{"compound": "corundum-type In2O3", "space_group": "R-3c, no. 167", "system": "(0001) face, 9.8-Å-thick slab", "method": "AM05", "ionization energy [eV]": 6.92, "lab value": "In2O3 (Ia-3): ionisation energy 8.15 eV"}
{"compound": "MoMn", "space_group": "Cmmm", "method": "WC", "remark": "doubtful: it includes the strain energy of another functional's geometry", "formation enthalpy [eV per atom]": 0.12}
{"compound": "alpha-Ga2O3", "space_group": "R-3c", "system": "(0001) surface, 4.5 Å film", "method": "PBEsol", "γ_surf [J m-2]": 1.19}
{"compound": "TiWRu2", "space_group": "P4/mmm, no. 123", "method": "PBEsol", "formation enthalpy [eV per atom]": -0.27}
{"compound": "VSe2", "space_group": "P-3m1, no. 164", "system": "isolated sheet, 1-layer", "method": "r2SCAN", "E_vac − E_F [eV]": 5.00, "lab value": "VSe2 (P-3m1): work function 5 eV (film, 1 layer, 300 K, synchrotron photoemission)"}
{"compound": "3C-SiC", "space_group": "F-43m, no. 216", "system": "In atom occupying a Si lattice site, 1/27 substitution", "method": "LDA", "a-axis length [Å]": 4.365, "average distance from the dopant site to its 4 nearest neighbors [Å]": 2.106, "per-atom volume change ΔV/V_0 [%]": 1.767}
{"compound": "NbMnN", "space_group": "I41md, no. 109", "method": "PET-OMat-S (machine-learned potential)", "remark": "doubtful: it relaxed to a cell whose proportions differ from the given one's by over 8%", "elastic stiffness constant C44 [GPa]": 54.37}
{"compound": "Zn2SSe", "space_group": "P3m1", "method": "r2SCAN", "V/N [A^3/atom]": 21.1}
{"compound": "BiSbTe3", "system": "Si atom occupying a Sb lattice site in a sheet, doped with 25% silicon, biaxially strained in-plane by +0.8%", "method": "WC", "remark": "doubtful: the moment doesn't fit the electron count, so bands are partly filled on this k-mesh", "total spin moment m_s of the cell [μB]": 0.735, "largest atomic spin magnetic moment [μB]": 0.120}
{"compound": "TiSi2", "system": "slab model of the (001) surface, around 8 Å in thickness", "method": "PBEsol", "a-axis length [Å]": 4.726, "cell parameter along the b axis [Å]": 4.726, "average nearest-neighbor distance ⟨d_NN⟩ [Å]": 2.508, "separation of the outermost nuclei along the surface normal [Å]": 6.407}
{"compound": "ordered Sn1.5Ge1.5N4", "space_group": "R-3m, no. 166", "method": "r2SCAN", "calculated largest energy gap near the Fermi level [eV]": 0.913, "calculated electronic gap between occupied and empty levels [eV]": 0.913}
{"compound": "B2 CoFe", "system": "(110) face, 10.0-Å-thick slab", "method": "PBE", "density of electronic states g(E) within roughly 0.2 eV on either side of the Fermi level [states/eV per atom]": 0.639, "DOS spin polarization near E_F [%]": -51.26, "largest atomic spin magnetic moment [μB]": 2.902}